DFT results

compound	space group	system	experiment	theory	result
CsNa2Bi	Pmmn	Ge at the Bi position (Ge(Bi)), with 12.5% germanium	-	DFT (r2SCAN)	a 5.464 Å; b lattice parameter 7.669 Å; lattice parameter c 7.807 Å; average of the 6 shortest interatomic distances from the doping site 3.142 Å; volumetric strain based on volume per atom -0.737 %
Nb	P63/mmc	Mo substituting for Nb (16-fold site), 1 in 36	-	DFT (r2SCAN)	a 5.477 Å; lattice parameter c 8.619 Å; average of the 16 shortest interatomic distances from the doping site 3.193 Å; volumetric strain based on volume per atom -0.374 %
MgLa2Pt3Sn4	C222	-	-	DFT (r2SCAN)	a 6.359 Å; b lattice parameter 6.364 Å; lattice parameter c 11.47 Å
In3Ga4PAs6	Cm	Ge substituting for As (site 5 of 6), 16.7% Ge	-	DFT (r2SCAN)	a 18.13 Å; b lattice parameter 4.075 Å; lattice parameter c 10.13 Å; volumetric strain based on volume per atom 0.136 %
Y4ScSe7	Cm	-	-	DFT (r2SCAN)	a 13.18 Å; b lattice parameter 3.929 Å; lattice parameter c 12.05 Å
tetragonal GeP	-	-	a = 3.544, c = 5.581 Å (tetragonal high-pressure phase (distorted NaCl), quenched, X-ray precession photographs), density 4.9 g/cm³ (tetragonal high-pressure phase (distorted NaCl), quenched, X-ray density)	DFT (r2SCAN)	a 3.535 Å; lattice parameter c 5.723 Å; volumetric mass density 4.810 g/cm^3; mean nearest-neighbour distance 2.384 Å; shortest interatomic distance 2.384 Å
LaCuRhGe2	I-4m2	-	-	DFT (r2SCAN)	a 4.259 Å; lattice parameter c 10.22 Å; volumetric mass density 8.074 g/cm^3; mean nearest-neighbour distance 2.632 Å; shortest interatomic distance 2.470 Å
Ir3PtCu4	C2/m	-	-	DFT (r2SCAN)	a 7.422 Å; b lattice parameter 7.499 Å; lattice parameter c 5.283 Å; conventional unit cell angle β 133.9 °
Rb4K2Fe2O5	Cm	Al at the Fe position (Al(Fe)) (site 1 of 2), 1 of 4 replaced	-	DFT (r2SCAN)	a 7.027 Å; b lattice parameter 11.47 Å; lattice parameter c 6.954 Å; average of the 3 shortest interatomic distances from the doping site 1.760 Å; volumetric strain based on volume per atom 0.493 %
CuSbTe	P213	Br at the Te position (Br(Te)), 1 of 8 replaced	-	DFT (r2SCAN)	a 6.555 Å; average of the 4 shortest interatomic distances from the doping site 2.861 Å; volumetric strain based on volume per atom 0.245 %
Ru2Ni	Cmcm	-	-	DFT (r2SCAN)	a 7.912 Å; b lattice parameter 4.506 Å; lattice parameter c 4.211 Å
δ-Sb2Te	-	Ag at the Sb position (Ag(Sb)) (site 3 of 3), with 4.17% silver	-	r²SCAN+rVV10	a 4.281 Å; lattice parameter c 17.61 Å; average of the 3 shortest interatomic distances from the doping site 2.828 Å; volumetric strain based on volume per atom -2.420 %
SrAuAl6	P4/mmm	-	-	DFT (r2SCAN)	a 4.343 Å; lattice parameter c 8.658 Å; volumetric mass density 4.541 g/cm^3; mean nearest-neighbour distance 2.710 Å; mean separation ⟨d⟩ between gold and its 8 closest neighbors 2.626 Å
Zr3AgZn2	P4/mmm	Nb at the Zr position (Nb(Zr)) (13-fold site), 1 of 12 replaced	-	DFT (PBEsol)	a 3.031 Å; lattice parameter c 11.76 Å; average of the 13 shortest interatomic distances from the doping site 2.995 Å; volumetric strain based on volume per atom -1.599 %
InGaAsSb	P3m1	-	-	DFT (PBEsol)	a 4.301 Å; lattice parameter c 7.090 Å; volumetric mass density 5.574 g/cm^3; mean nearest-neighbour distance 2.553 Å; shortest interatomic distance 2.465 Å
InPS3Se	P1	O at the S position (O(S)) (site 2 of 3), 1 of 18 replaced	-	hybrid DFT (HSE06)	a 5.848 Å; b lattice parameter 5.896 Å; lattice parameter c 6.095 Å; average distance from the dopant site to its nearest neighbor 1.535 Å; volumetric strain based on volume per atom -0.835 %
Ir3Co4	I4/mmm	-	-	DFT (r2SCAN)	a 2.724 Å; lattice parameter c 23.55 Å; volumetric mass density 15.43 g/cm^3; mean nearest-neighbour distance 2.493 Å; shortest interatomic distance 2.404 Å
TaMo3S6Se2	P-6m2	I at the Se position (I(Se)), 1 of 8 replaced	-	r²SCAN+D3(BJ)	a 3.245 Å; lattice parameter c 25.08 Å; average of the 3 shortest interatomic distances from the doping site 2.807 Å; volumetric strain based on volume per atom 0.968 %
Ta2PdS6	C2/m	C at the S position (C(S)) (site 3 of 3), 1 of 18 replaced	-	r²SCAN+D3(BJ)	a 11.96 Å; b lattice parameter 3.206 Å; lattice parameter c 9.948 Å; average of the 3 shortest interatomic distances from the doping site 1.975 Å; volumetric strain based on volume per atom -0.622 %
Ba2LaNbO6	R-3	-	-	DFT (r2SCAN)	a 6.157 Å; lattice parameter c 14.78 Å
PtSSe	R-3m	I at the Se position (I(Se)), 1 of 8 replaced	-	r²SCAN+D3(BJ)	a 3.636 Å; average of the 3 shortest interatomic distances from the doping site 2.737 Å; volumetric strain based on volume per atom 0.830 %
PtIn2	Fm-3m	-	a = 6.366 Å (cubic), density 10.94 g/cm³ (damiaoite, given as specific gravity)	DFT (r2SCAN)	a 6.406 Å; volumetric mass density 10.73 g/cm^3; mean nearest-neighbour distance 2.774 Å; shortest interatomic distance 2.774 Å
zinc blende AlAs	F-43m	In at the Al position (In(Al)), 1 of 16 replaced	-	DFT (r2SCAN)	a 5.701 Å; average of the 4 shortest interatomic distances from the doping site 2.609 Å; volumetric strain based on volume per atom 1.329 %
ilmenite-type ZnSiO3	-	-	a = 4.746, c = 13.757 Å (ilmenite), density 5.253 g/cm³ (ilmenite, X-ray density, powder X-ray diffraction)	DFT (PBEsol)	a 4.760 Å; lattice parameter c 13.77 Å; volumetric mass density 5.216 g/cm^3; mean nearest-neighbour distance 1.817 Å; mean separation ⟨d⟩ between silicon and its 6 closest neighbors 1.797 Å
LiNbO3-type ZnGeO3	-	In at the Zn position (In(Zn)), 1 of 8 replaced	-	DFT (r2SCAN)	a 5.066 Å; lattice parameter c 13.23 Å; average of the 3 shortest interatomic distances from the doping site 2.073 Å; volumetric strain based on volume per atom 3.447 %
ZrNbMn2	Fm-3m	-	-	DFT (r2SCAN)	a 6.229 Å
Mo2Si3C5	Imm2	-	-	DFT (r2SCAN)	a 3.178 Å; b lattice parameter 15.28 Å; lattice parameter c 4.726 Å; volumetric mass density 4.865 g/cm^3; mean nearest-neighbour distance 1.920 Å; shortest interatomic distance 1.882 Å
ordered ZnS0.5Se0.5	Pm	-	-	DFT (r2SCAN)	a 6.770 Å; b lattice parameter 3.908 Å; lattice parameter c 9.567 Å
ordered In0.875Ga0.125Se0.625S0.375	-	Sn at the In position (Sn(In)) (site 1 of 7) in a sheet, 1 of 14 replaced	-	DFT (r2SCAN)	a 3.967 Å; b lattice parameter 13.64 Å; thickness t measured between outermost atomic centres 5.487 Å; average of the 4 shortest interatomic distances from the doping site 2.703 Å; relative change in area per atom 0.487 %
InBi	P4/nmm	-	a = 5.01 Å (tetragonal P4/nmm, powder XRD refinement)	DFT (PBEsol)	a 4.896 Å; lattice parameter c 4.871 Å
SrAuAs	P63/mmc	S substituting for As, 1 in 8	-	DFT (r2SCAN)	a 4.517 Å; lattice parameter c 8.410 Å; average of the 3 shortest interatomic distances from the doping site 2.778 Å; volumetric strain based on volume per atom -0.085 %
CaSnN2	I-42d	C substituting for N, 1 in 16	-	DFT (r2SCAN)	a 5.673 Å; lattice parameter c 7.896 Å; average of the 2 shortest interatomic distances from the doping site 2.158 Å; volumetric strain based on volume per atom 0.651 %